First-principles data

r²SCAN gives Sr2FeTaO6 (P21/c) a cell volume per atom of 13 Å3/atom. As measured, it has a volume of 12.57 Å³/atom (diffraction).
r²SCAN+rVV10 predicts that lithium indium diselenide (Pna2_1, orthorhombic) has an Eb (hydrogenic donor) of 58.5 meV, an effective Bohr radius of a hydrogenic donor of 15.3 Å and a static dielectric constant for point-charge screening of 8.1.
r²SCAN+rVV10 gives the (011) surface of Ag2Se (Pnma) a surface energy of 0.6 J m⁻².
HSE predicts that LaBiV2O8 (I-4m2, tetragonal) has an E_form of -2.6 eV atom⁻¹.